CuAlTe2 [I-42d], at 1.5 GPa / HSE06 / computed direct gap Eg,dir 2.232 eV; vs measured: CuAlTe2 (I-42d) at ambient pressure: band gap 2.18 eV (single crystal, 80 K, absorption edge from transmission and reflection)
KAlO₂ [P6₃/mmc] / AK13 / computed direct gap Eg,dir 7.074 eV
ZnAl₄As₄S [R3m] / AM05 / computed direct gap Eg,dir 1.355 eV
rutile GeO₂, strained +5.4% in shear between [001] and [100] / DSH / computed direct gap Eg,dir 5.105 eV; vs measured: unstrained GeO2 (rutile, P42/mnm): band gap 4.68 eV (10 K, optical absorption)
Cd₄MgZnSe₅Te [Cm], -1% (001) biaxial strain / HSE06 / computed direct gap Eg,dir 1.637 eV / energy difference ΔE with respect to the unstrained lattice 1.206 meV/atom / average in-plane stress (tensile positive) -0.681 GPa
Y2ScInN4 [Cmmm] / PBEsol / computed direct gap Eg,dir 0.758 eV
LiZrIrGe [F4̄3m] / HSE06 / computed direct gap Eg,dir 2.757 eV / hole effective mass mh* harmonically averaged over directions 0.589 mₑ
CsLiGeF₆ [P312] / RS-DDH / computed direct gap Eg,dir 11.82 eV
alpha-TeO2 [P41212] / HSE12s+SOC / computed direct gap Eg,dir 4.224 eV; vs measured: smallest direct gap 3.79 eV (alpha-TeO2 (paratellurite), powder, diffuse reflectance spectroscopy)
ScCu2GaO4 [P-3m1], +2.25% biaxial strain in the (0001) plane / HSE06 / computed direct gap Eg,dir 3.370 eV
Mg₃Zn₂O₅ [C2/m] / WC / computed direct gap Eg,dir 2.886 eV
GaAl₂N₃ [P3m1], at 3 GPa / LDA / computed direct gap Eg,dir 3.179 eV; vs measured: GaAl2N3 (alloy, P63mc): band gap 4.87 eV (film, optical transmittance and reflectance)